Compound; Space group; Case; Theory; Remark; Result; experiment
GaAlSb2; R3m; +2% biaxial strain in the (0001) plane; DFT-LDA; -; "strain-induced change in total energy 8.429 meV/atom; average in-plane normal stress (+ tensile, − compressive) 2.300 GPa"; -
trigonal VSn2S6; P-3m1; external pressure of 2 GPa; r2SCAN meta-GGA; -; "spin polarization near the Fermi level 89.81 %; largest local magnetic moment (spin contribution) 1.394 μB"; -
hexagonal MoSeTe; P-6m2; ε_biax = -2% in the (0001) plane; rev-vdW-DF2; -; lowest Γ-point phonon frequency excluding acoustic modes (imaginary reported as negative) 26.90 1/cm; -
cubic GdScFe4; F-43m; external pressure of 12 GPa; r2SCAN meta-GGA; not the ground state; "DOS within ~0.2 eV of EF 0.896 states/eV per atom; spin polarization near the Fermi level -43.65 %; largest local magnetic moment (spin contribution) 6.554 μB"; -
monoclinic ordered ZnSe0.5S0.25Te0.25; Pm; ε_biax = +0.75% in the (010) plane; Stillinger-Weber (force field); -; V/N 23.8 Å³/atom; -
rhombohedral GeTe; -; -; DFT (PBEsol); -; "G_VRH 34.43 GPa; E_VRH 82.33 GPa; elastic constant C11 108.4 GPa; elastic constant C12 18.56 GPa; elastic constant C13 26.46 GPa"; shear modulus 20 GPa (resonant ultrasound spectroscopy at room temperature), Young's modulus 50.9 GPa (resonant ultrasound spectroscopy at room temperature)
tetragonal BaFCl; P4/nmm; lattice parameters set to SrFCl values; SevenNet-l3i5 (machine-learned potential); -; lowest Γ-point phonon frequency excluding acoustic modes (imaginary reported as negative) 78.77 1/cm; -
trigonal ordered AlTe0.25Se0.5S0.25; P3m1; -; r2SCAN meta-GGA; -; electron effective mass m* 0.71 m_0; -